First-principles data

formula & symmetry & measured & method & shear modulus of elasticity [GPa] & elastic modulus [GPa] & Poisson's ratio ν & crystal density [g/cm3] & bulk modulus of elasticity [GPa] & universal anisotropy factor A_U \\
\hline
Y3ZnGa & Cmcm, No. 63 & - & r2SCAN & 38.4 & 95.0 & 0.24 & 5.36 & 59.9 & 0.63 \\
InGa2N3 & Cc, No. 9 & - & r2SCAN & 88.1 & 226 & 0.28 & 6.49 & 174 & 1.1 \\
Pd3Au2Al & Cmmm, No. 65 & - & r2SCAN & 41.1 & 114 & 0.39 & 13.2 & 167 & 2.6 \\
MgCu2-type BaRh2 & - & - & r2SCAN & 31.1 & 85.0 & 0.37 & 9.39 & 105 & 0.02 \\
Ti3GaCN & P-3m1, No. 164 & - & r2SCAN & 134 & 323 & 0.20 & 5.46 & 182 & 0.04 \\
Ru & R-3m, No. 166 & Ru (P63/mmc): Young's modulus = 411.88 GPa, bulk modulus = 321 GPa; Ru (hcp, P63/mmc): shear modulus = 173 GPa, Poisson's ratio = 0.25 (298 K, annealed); Ru (hexagonal close packed, P63/mmc): density = 12.2 g/cm³ & r2SCAN & 199 & 498 & 0.25 & 12.4 & 336 & 0.17 \\
Sc3MgGa2 & P4/mmm, No. 123 & - & r2SCAN & 38.7 & 98.1 & 0.27 & 4.14 & 70.1 & 3.6 \\
GaAl5 & Cmmm, No. 65 & - & r2SCAN & 30.1 & 81.0 & 0.34 & 3.53 & 86.9 & 0.10 \\
NaMnSi2O6 pyroxene & - & density = 3.61 g/cm³ (namansilite (pyroxene)) & r²SCAN+U & 69.6 & 177 & 0.27 & 3.59 & 129 & 0.42 \\
Cs2SnS3 & C2/m, No. 12 & - & r²SCAN+rVV10 & 5.5 & 15.0 & 0.36 & 3.73 & 16.7 & 8.2 \\
NdIr3B2 & P6/mmm, No. 191 & - & r2SCAN & 105 & 277 & 0.32 & 15 & 245 & 2.7 \\
CaBi2F8 & I4/mmm & - & r2SCAN & 24.3 & 64.9 & 0.34 & 5.85 & 66.2 & 1.1 \\